When cubic Laves phase Mo₂Zr is calculated with DFT-r2SCAN, the plasma frequency is 5.1 eV, the root-mean-square Fermi velocity is 0.60 ×10⁶ m/s, the electronic density of states N(EF) for both spin directions is 0.50 per eV per atom, the electron-phonon interaction constant λel-ph is 0.29, the electron-phonon coupling parameter for transport is 0.30 and the energy below which phonons contribute 50% of the transport coupling constant λtr is 21 meV.

When Cu₅Ca in P6/mmm is calculated with DFT-r2SCAN, the plasma frequency is 6.5 eV, the root-mean-square Fermi velocity is 0.81 ×10⁶ m/s, the Allen–Dynes logarithmically averaged phonon energy is 15 meV, the root-mean-square phonon energy ħω_2 weighted by electron–phonon coupling is 18 meV, the λ⟨ω²⟩ is 67 meV² and the phonon energy at which the cumulative electron-phonon coupling λ(ω) reaches half its total is 14 meV.

We ran DFT-r2SCAN on AlTi₄CN₂ in P6₃/mmc and found that its plasma frequency is 2.1 eV, its root-mean-square Fermi velocity is 0.21 ×10⁶ m/s, its Allen–Dynes logarithmically averaged phonon energy is 39 meV, its root-mean-square phonon energy ħω_2 weighted by electron–phonon coupling is 48 meV, its λ⟨ω²⟩ is 1000 meV² and its phonon energy at which the cumulative electron-phonon coupling λ(ω) reaches half its total is 37 meV.

When W₃Ti in Immm is calculated with PBEsol + SOC, the plasma frequency is 5.5 eV, the root-mean-square Fermi velocity is 0.48 ×10⁶ m/s, the electronic density of states N(EF) for both spin directions is 0.78 per eV per atom, the electron-phonon interaction constant λel-ph is 0.34, the electron-phonon coupling parameter for transport is 0.34 and the energy below which phonons contribute 50% of the transport coupling constant λtr is 21 meV.

When AlB2-type MgB₂ is calculated with DFT-r2SCAN, the plasma frequency is 7.1 eV, the root-mean-square Fermi velocity is 0.92 ×10⁶ m/s, the electronic density of states N(EF) for both spin directions is 0.22 per eV per atom, the electron-phonon interaction constant λel-ph is 0.67, the electron-phonon coupling parameter for transport is 0.54 and the energy below which phonons contribute 50% of the transport coupling constant λtr is 67 meV. Measurements on it find a plasma energy of 6.3 eV (in the basal plane, 295 K, ellipsometry and reflectivity) and an electron–phonon coupling constant of 0.89 (polycrystal, 87.7% dense, by McMillan's formula, McMillan formula with Tc = 39 K).

When FeCo₂Si in P4/mmm is calculated with DFT-PBEsol, the spin-resolved plasma frequency (majority channel) is 4.0 eV, the majority-spin density of states at the Fermi level is 0.18 per eV per atom, the majority-spin electron–phonon coupling constant λ is 0.22, the majority-spin transport electron-phonon coupling constant is 0.25, the ωp for minority-spin electrons is 2.4 eV and the minority-spin DOS at EF is 0.40 per eV per atom.

We ran PBEsol + SOC on PdPtAuIn in Pmmm and found that its plasma frequency is 3.5 eV, its root-mean-square Fermi velocity is 0.68 ×10⁶ m/s, its electronic density of states N(EF) for both spin directions is 0.17 per eV per atom, its electron-phonon interaction constant λel-ph is 0.12, its electron-phonon coupling parameter for transport is 0.13 and its energy below which phonons contribute 50% of the transport coupling constant λtr is 11 meV.

When α-Ta₅Si₃ is calculated with DFT-r2SCAN, the plasma frequency along the a axis is 2.3 eV and the ωp (E ∥ c) is 2.8 eV.

We ran DFT-r2SCAN on TaYB₄ in P6/mmm and found that its plasma frequency along the a axis is 5.1 eV and its ωp (E ∥ c) is 3.7 eV.

When Mn3SnGe2 in P6/mmm is calculated with DFT-PBEsol, the plasma frequency per spin channel is 1.9 eV, the density of states at the Fermi level per spin is 0.37 per eV per atom, the electron–phonon coupling constant λ for each spin channel is 0.46 and the transport e-ph coupling strength for each spin direction is 0.44.

When Al8Si in I4/mmm is calculated with DFT-r2SCAN, the plasma frequency along the a axis is 11 eV and the ωp (E ∥ c) is 11 eV.

When Sn₃PdIr₂Sc₃ in P-62m is calculated with PBEsol + SOC, the plasma frequency is 2.1 eV, the root-mean-square Fermi velocity is 0.41 ×10⁶ m/s, the electronic density of states N(EF) for both spin directions is 0.19 per eV per atom, the electron-phonon interaction constant λel-ph is 0.18, the electron-phonon coupling parameter for transport is 0.24 and the energy below which phonons contribute 50% of the transport coupling constant λtr is 12 meV.

We ran PBEsol + SOC on Zr₅CSb₃ in P6₃/mcm and found that its plasma frequency is 2.2 eV, its root-mean-square Fermi velocity is 0.22 ×10⁶ m/s, its Allen–Dynes logarithmically averaged phonon energy is 19 meV, its root-mean-square phonon energy ħω_2 weighted by electron–phonon coupling is 26 meV, its λ⟨ω²⟩ is 420 meV² and its phonon energy at which the cumulative electron-phonon coupling λ(ω) reaches half its total is 16 meV.

When Ir₂MgSrSi in P4/nmm is calculated with DFT-r2SCAN, the plasma frequency is 3.5 eV, the root-mean-square Fermi velocity is 0.63 ×10⁶ m/s, the electronic density of states N(EF) for both spin directions is 0.22 per eV per atom, the electron-phonon interaction constant λel-ph is 0.14, the electron-phonon coupling parameter for transport is 0.13 and the energy below which phonons contribute 50% of the transport coupling constant λtr is 15 meV.

We ran DFT-r2SCAN on Pt₃Ca₂Si in R-3m and found that its plasma frequency is 5.0 eV, its root-mean-square Fermi velocity is 0.62 ×10⁶ m/s, its Allen–Dynes logarithmically averaged phonon energy is 15 meV, its root-mean-square phonon energy ħω_2 weighted by electron–phonon coupling is 19 meV, its λ⟨ω²⟩ is 180 meV² and its phonon energy at which the cumulative electron-phonon coupling λ(ω) reaches half its total is 15 meV.

When Zr₂CS MAX phase is calculated with DFT-r2SCAN, the plasma frequency along the a axis is 3.6 eV and the ωp (E ∥ c) is 2.4 eV.

We ran PBEsol + SOC on LaBiS in P4/nmm and found that its plasma frequency is 4.1 eV, its root-mean-square Fermi velocity is 1.04 ×10⁶ m/s, its Allen–Dynes logarithmically averaged phonon energy is 10 meV, its root-mean-square phonon energy ħω_2 weighted by electron–phonon coupling is 13 meV, its λ⟨ω²⟩ is 32 meV² and its phonon energy at which the cumulative electron-phonon coupling λ(ω) reaches half its total is 12 meV.

When La₄CaTe₅ in I4/mmm is calculated with DFT-r2SCAN, the plasma frequency along the a axis is 4.3 eV and the ωp (E ∥ c) is 2.7 eV.

When Ir₂Mg₄GeSi in P-6m2 is calculated with DFT-r2SCAN, the plasma frequency along the a axis is 6.2 eV and the ωp (E ∥ c) is 1.0 eV.

We ran DFT-r2SCAN on Cu₃AsSe₄ in P-43m and found that its plasma frequency is 2.9 eV, its root-mean-square Fermi velocity is 0.46 ×10⁶ m/s, its electronic density of states N(EF) for both spin directions is 0.31 per eV per atom, its electron-phonon interaction constant λel-ph is 0.32, its electron-phonon coupling parameter for transport is 0.35 and its energy below which phonons contribute 50% of the transport coupling constant λtr is 9.9 meV.

When Al₄PdYGe₂ in R-3m is calculated with DFT-r2SCAN, the plasma frequency is 3.7 eV, the root-mean-square Fermi velocity is 0.72 ×10⁶ m/s, the Allen–Dynes logarithmically averaged phonon energy is 21 meV, the root-mean-square phonon energy ħω_2 weighted by electron–phonon coupling is 26 meV, the λ⟨ω²⟩ is 160 meV² and the phonon energy at which the cumulative electron-phonon coupling λ(ω) reaches half its total is 21 meV.

When InMg₃Y₄ in R-3m is calculated with DFT-r2SCAN, the plasma frequency is 2.8 eV, the root-mean-square Fermi velocity is 0.30 ×10⁶ m/s, the Allen–Dynes logarithmically averaged phonon energy is 13 meV, the root-mean-square phonon energy ħω_2 weighted by electron–phonon coupling is 17 meV, the λ⟨ω²⟩ is 86 meV² and the phonon energy at which the cumulative electron-phonon coupling λ(ω) reaches half its total is 13 meV.

We ran DFT-r2SCAN on Ga₄Sr in I4/mmm and found that its plasma frequency along the a axis is 5.5 eV and its ωp (E ∥ c) is 2.9 eV.

We ran DFT-PBEsol on Ni3Pt in I4/mmm and found that its spin-resolved plasma frequency (majority channel) is 3.9 eV, its majority-spin density of states at the Fermi level is 0.23 per eV per atom, its majority-spin electron–phonon coupling constant λ is 0.089, its majority-spin transport electron-phonon coupling constant is 0.095, its ωp for minority-spin electrons is 3.9 eV and its minority-spin DOS at EF is 1.48 per eV per atom.